DFT results

formula & space group & case & experiment & functional & remark & result \\
\hline
zinc aluminate spinel & Fd-3m, No. 227 & - & - & DD-PBE0 & - & computed direct band gap 7.131 eV \\
β-Si3N4 & P63/m & +1.5% biaxial strain in the (0001) plane & unstrained Si3N4 (cubic spinel, Fd-3m): band gap = 4.8 eV (powder, soft X-ray absorption and emission spectroscopy) & DFT-LDA & - & computed direct band gap 4.490 eV \\
AlCo$_{2}$FeC & P4/mmm, No. 123 & - & - & WC & - & electronic density of states near the Fermi level (within about 0.2 eV) 0.731 states/eV per atom; spin polarization ratio near the Fermi energy -36.92 %; largest local magnetic moment (spin contribution) 0.598 μ_B \\
GaCd$_{2}$LiTe$_{4}$ & I-42m, No. 121 & - & - & SCAN+rVV10 & - & atomic volume 32.0 Å³ per atom \\
MnAuCuGeSe$_{4}$ & I-4, No. 82 & - & - & r2SCAN meta-GGA & - & atomic volume 23.7 Å³ per atom \\
Sb$_{2}$Ga$_{2}$AlN$_{5}$ & R3m, No. 160 & - & - & DFT (PBEsol) & - & atomic volume 13.9 Å³ per atom \\
Fe$_{5}$W$_{3}$ & P4/mmm, No. 123 & at 4.5 GPa & - & r2SCAN meta-GGA & - & volumetric strain -1.814 % \\
Mg4Zn3O7 & I4/mmm & - & - & DFT-LDA & doubtful: it includes the strain energy of another functional's geometry & formation energy -2.52 eV/atom \\